DFT results

rhombohedral Cd4Se3S5 (R3) by r2SCAN → mean atomic volume 22.6 A^3/atom
Ba8Hf6O19 (P4/nmm) by r2SCAN → mean atomic volume 16.3 A^3/atom
orthorhombic CuZrTiO5 (P212121) by r2SCAN+U+rVV10 → mean atomic volume 11.0 A^3/atom; vs experimental value: volume = 11.01 Å³/atom (295 K, diffraction)
orthorhombic CaCuSbS3 (Pmn21) by r2SCAN+rVV10 → mean atomic volume 21.5 A^3/atom
Lu3Hf2N5 (I4/mmm) by r2SCAN → mean atomic volume 12.4 A^3/atom
tetragonal MgSc2Zr2N5 (I4/mmm) by PBEsol → mean atomic volume 11.3 A^3/atom
rhombohedral CsNb3O6 (R-3c) by r2SCAN+rVV10 → mean atomic volume 16.9 A^3/atom
HgIn2TiS6 (I41/amd) by r2SCAN+rVV10 → mean atomic volume 22.8 A^3/atom
NASICON-type silver titanium phosphate by HSE06 → mean atomic volume 12.9 A^3/atom
hexagonal (AsF5)15(PF5) (P-6m2) by rev-vdW-DF2 → mean atomic volume 15.1 A^3/atom
Ag2PbBeS4 (I-4) by r2SCAN+rVV10 → mean atomic volume 21.6 A^3/atom
orthorhombic Li2CdSiTe4 (Pmn21) by HSE06+D3 → mean atomic volume 28.5 A^3/atom
monoclinic Ba2(O2)3 (C2/m) by r2SCAN → mean atomic volume 16.3 A^3/atom
monoclinic Nb31VGe15B (Cm) by r2SCAN → mean atomic volume 16.9 A^3/atom
trigonal Y2Zr4C3N3 (P3m1) by r2SCAN → mean atomic volume 13.4 A^3/atom
triclinic Mg3Ti2O7 (P-1) by r2SCAN → mean atomic volume 11.2 A^3/atom
monoclinic NaTi2Nb2N5 (C2/m) by r2SCAN → mean atomic volume 10.2 A^3/atom
tetragonal LiCa7Te8F48 (I4mm) by r2SCAN0 → mean atomic volume 19.7 A^3/atom
cubic La3BiO6 (Ia-3) by r2SCAN → mean atomic volume 18.1 A^3/atom
Ba3(O2)7 (Amm2) by r2SCAN+rVV10 → mean atomic volume 14.9 A^3/atom
tetragonal TaVO4 (I41md) by r2SCAN+rVV10 → mean atomic volume 11.0 A^3/atom
tetragonal Co4Al2CAs (P4mm) by r2SCAN → mean atomic volume 11.5 A^3/atom
orthorhombic Mg3In2AlP3Se2S (Pmn21) by r2SCAN → mean atomic volume 24.5 A^3/atom
hexagonal Ta6In3C4 (P-6m2) by r2SCAN → mean atomic volume 14.8 A^3/atom